Task: estimate the r2SCAN result for Cr₂P₅O₁₆ in P2/c, monoclinic.
Answer: volume 13.4 Å³ per atom

Q: What does r2SCAN give for a random alloy of Hf0.625Mo0.375O2 in P21/c?
A: The volume is 11.2 Å³ per atom.

Q: What does r2SCAN give for melilite-type Ba₂CuGe₂O₇?
A: The volume is 16.4 Å³ per atom.

Q: What does r2SCAN give for a random alloy of Ni₃Pt₀.₅Al₀.₅ in Pm3̄m, cubic?
A: The volume is 11.4 Å³ per atom.

Task: estimate the r2SCAN result for a random alloy of Ni0.492Al0.508 in Fm-3m.
Answer: volume 12.3 Å³ per atom

Task: estimate the r2SCAN+rVV10 result for the manganese platinum selenide MnPt₃Se₈ in R3̄m, rhombohedral.
Answer: volume 22.5 Å³ per atom

Q: What does r2SCAN give for the silver gallium aluminum sulfide Ag₂GaAlS₄ in I4̄, tetragonal?
A: The volume is 21.4 Å³ per atom.

Task: estimate the r2SCAN+rVV10 result for Bi in I4/mmm, tetragonal.
Answer: volume 33.5 Å³ per atom
Experimentally, Bi (R-3m) has a volume of 35.38 Å³/atom (diffraction).